Calculated properties

At the HSE06+BSE level, Ba2SrSO6 in #225 shows an E_B of the lowest-lying direct exciton of 0.964 eV and a 589 nm refractive index with excitonic contributions included of 1.998. According to G0W0+BSE, Rb2LiScCl6 in #225 has an E_B of the lowest-lying direct exciton of 1.653 eV, a photon energy of the first optically allowed exciton resonance of 6.051 eV and a 589 nm refractive index with excitonic contributions included of 1.734. According to HSE06+BSE, beta-BaHfP2O8 (-0.75% biaxial strain in the (0001) plane) has an E_B of the lowest-lying direct exciton of 1.059 eV and a 589 nm refractive index with excitonic contributions included of 1.790. According to HSE06+BSE, KHF2 in #166 has an E_B of the lowest-lying direct exciton of 2.447 eV, a photon energy of the first optically allowed exciton resonance of 6.724 eV and a 589 nm refractive index with excitonic contributions included of 1.360. In experiments on KHF2 (I4/mcm), the refractive index is 1.354 (single crystal, at 589 nm, in the basal plane). At the HSE06+BSE level, anatase TiO2 shows an E_B of the lowest-lying direct exciton of 0.357 eV, a photon energy of the first optically allowed exciton resonance of 3.620 eV and a 589 nm refractive index with excitonic contributions included of 2.577. In experiments on it, the refractive index is 2.52 (anatase). In experiments on TiO2 (I41/amd), the exciton binding is 0.18 eV (for the direct exciton, relative to the direct gap, at 20 K, by photoemission and ellipsometry, on an n-doped single crystal). At the HSE06+BSE level, GaAlB2N4 in #160 shows an E_B of the lowest-lying direct exciton of 0.435 eV, a photon energy of the first optically allowed exciton resonance of 4.404 eV and a 589 nm refractive index with excitonic contributions included of 2.227. According to QSGW+BSE, K2LiAlH6 in #225 (at 1.5 GPa) has an E_B of the lowest-lying direct exciton of 0.645 eV and a 589 nm refractive index with excitonic contributions included of 1.827. At the HSE06+BSE level, HgCN2 in #14 (+3% biaxial strain in the (010) plane) shows an E_B of the lowest-lying direct exciton of 0.629 eV and a 589 nm refractive index with excitonic contributions included of 2.229. According to HSE06+BSE, CaTiF6 in Fm-3m has an E_B of the lowest-lying direct exciton of 3.804 eV, a photon energy of the first optically allowed exciton resonance of 4.570 eV and a 589 nm refractive index with excitonic contributions included of 1.558. At the HSE06+BSE level, LiLuC2O6 in R-3 (+0.8% uniaxial strain along [0001]) (remark: doubtful) shows an E_B of the lowest-lying direct exciton of 2.590 eV, a photon energy of the first optically allowed exciton resonance of 5.382 eV and a 589 nm refractive index with excitonic contributions included of 1.816. According to HSE06+BSE, wurtzite-derived Mg2PN3 (+1% biaxial strain in the (100) plane) has an E_B of the lowest-lying direct exciton of 0.587 eV, a photon energy of the first optically allowed exciton resonance of 5.223 eV and a 589 nm refractive index with excitonic contributions included of 2.128. According to HSE06+BSE, Hf3ZrO8 in #121 has an E_B of the lowest-lying direct exciton of 0.431 eV, a photon energy of the first optically allowed exciton resonance of 5.774 eV and a 589 nm refractive index with excitonic contributions included of 2.247. According to HSE06+BSE, delafossite CuAlO2 in #166 (-2% uniaxial strain along [0001]) has an E_B of the lowest-lying direct exciton of 0.547 eV, a photon energy of the first optically allowed exciton resonance of 3.616 eV and a 589 nm refractive index with excitonic contributions included of 2.459. According to HSE06+BSE, Cs3WO3F3 in #146 has an E_B of the lowest-lying direct exciton of 3.062 eV, a photon energy of the first optically allowed exciton resonance of 4.529 eV and a 589 nm refractive index with excitonic contributions included of 1.729. At the HSE06+BSE level, BaAlGaB2O7 in #146 (+2.4% uniaxial strain along [11-20]) shows an E_B of the lowest-lying direct exciton of 1.308 eV, a photon energy of the first optically allowed exciton resonance of 4.779 eV and a 589 nm refractive index with excitonic contributions included of 1.674. According to HSE06+BSE, NaCdPSe4 in #82 (on the lattice of NaCdPS4) has an E_B of the lowest-lying direct exciton of 0.523 eV.